Computed values

Within vdW-DF2, ZrCdAl2 (P4/mmm) is found to have an elastic Debye temperature of 371.9 K.
Within r2SCAN, In9SnBi2 (P4/mmm) (+1% biaxial strain in the (001) plane) is found to have a calculated band gap of 0.00 eV.
Within PET-OMAD-S (machine-learned potential), BaIn4Bi2 (C2/m) (remark: doubtful: it relaxed to a cell whose proportions differ from the given one's by over 8%) is found to have a shear modulus (Hill average) of 14.07 GPa, a Young's modulus (Hill average) of 36.88 GPa, a Poisson's ratio (Hill average) of 0.310, a longitudinal speed of sound in a polycrystal of 2.542 km/s, a transverse speed of sound in a polycrystal of 1.333 km/s and an elastic Debye temperature of 142.2 K.
Within vdW-DF3-opt2, BiTe (Fm-3m) is found to have a calculated band gap of 0.00 eV.
Within HSE06, Ca3CoO (Pm-3m) (++− spin pattern) is found to have a largest spin moment on one atom of 2.148 μB.
Fe3Ni7 (C2/m) ((001) plane strained biaxially by +4.5%) was studied in HSE03, where its calculated band gap equals 0.00 eV.
Tl3MnCl5 (I4/mcm) was studied in PET-OMat-S (machine-learned potential), where its formation energy equals -1.22 eV/atom.
BaCu2O2 (I4_1/amd) was studied in PBEsol, where its volume equals 16.0 Å³/atom. As measured, it has a volume of 16.48 Å³/atom (diffraction).